Simulation summary

Sr2ZnO3 in Immm
functional: rigid-ion Morse (force field)
remark: without LO-TO splitting
ω_max(Γ): 597 1/cm

FrKI2 in R-3m, rhombohedral
functional: HSE06
remark: without LO-TO splitting
ω_max(Γ): 97 1/cm

rhombohedral beta-CuCNS
functional: PBEsol
remark: without LO-TO splitting
ω_max(Γ): 2162 1/cm
expt.: highest zone-centre phonon = 2173 cm⁻¹ (3-layer polytype, powder, Raman)

lithium hexafluoroplumbate (Li2PbF6) in P-31m, trigonal
functional: PBEsol
remark: without LO-TO splitting
ω_max(Γ): 494 1/cm

LiBa4CuC2O10 in I-42m, tetragonal
functional: HSE06
remark: without LO-TO splitting
ω_max(Γ): 1500 1/cm

NiB2 in P63/mmc, hexagonal
functional: r2SCAN
remark: without LO-TO splitting
ω_max(Γ): 664 1/cm

SnHfSiGeO7 in P1, triclinic, -3.6% uniaxial strain parallel to [001]
functional: PBEsol
remark: without LO-TO splitting
ω_max(Γ): 919 1/cm

YAuIn5 in P4/mmm, tetragonal
functional: HSE06
remark: without LO-TO splitting
ω_max(Γ): 157 1/cm

tantalum tetratelluride (TaTe4) in P4/mcc, tetragonal
functional: r2SCAN
remark: without LO-TO splitting
ω_max(Γ): 177 1/cm

Mg2Cd2HgSeTe4 in Cm
functional: r2SCAN
remark: without LO-TO splitting
ω_max(Γ): 280 1/cm

TiWP in Pmmn, orthorhombic
functional: MACE-MPA-0 (machine-learned potential)
remark: without LO-TO splitting
ω_max(Γ): 401 1/cm

RuPdAs in P4/nmm, tetragonal
functional: PBEsol
remark: without LO-TO splitting
ω_max(Γ): 285 1/cm

Li2AgBiBr6 in R3, rhombohedral, lattice fixed to that of Li2AgBiCl6
functional: r2SCAN
remark: without LO-TO splitting
ω_max(Γ): 327 1/cm

Hg2ZnTe3 in Imm2, orthorhombic
functional: Stillinger-Weber (force field)
remark: without LO-TO splitting
ω_max(Γ): 259 1/cm

Rb2NaLiSe2 in P-4m2, tetragonal
functional: PBEsol
remark: without LO-TO splitting
ω_max(Γ): 283 1/cm

Zr2N in I41/amd, +3% biaxial strain in the (001) plane
functional: PET-OMat-S (machine-learned potential)
remark: without LO-TO splitting
ω_max(Γ): 531 1/cm

NaF in I4/mmm
functional: vdW-DF2
remark: doubtful: the pseudopotential, basis or grid may have caused an error; without LO-TO splitting
ω_max(Γ): 303 1/cm
expt.: NaF (Fm-3m): highest zone-centre phonon = 250.5 cm⁻¹

TiMoAgAl in Pmmm, orthorhombic
functional: PBEsol
remark: without LO-TO splitting
ω_max(Γ): 305 1/cm

RhCu7 in Fm-3m, cubic
functional: r2SCAN
remark: without LO-TO splitting
ω_max(Γ): 278 1/cm

NbPt2 in Immm, orthorhombic, +3% uniaxial strain parallel to [010]
functional: HSE06
remark: without LO-TO splitting
ω_max(Γ): 190 1/cm

B1 indium nitride
functional: MACE-MPA-0 (machine-learned potential)
remark: without LO-TO splitting
ω_max(Γ): 212 1/cm
expt.: InN (F-43m): highest zone-centre phonon = 457 cm⁻¹ (film, Raman scattering)

Pd3Cu2Ge in Cmmm, orthorhombic
functional: HSE06
remark: without LO-TO splitting
ω_max(Γ): 211 1/cm

TiTaMnPt in F-43m, cubic
functional: HSE06
remark: without LO-TO splitting
ω_max(Γ): 256 1/cm

LaInSi2 in P-3m1, trigonal
functional: PBEsol
remark: without LO-TO splitting
ω_max(Γ): 311 1/cm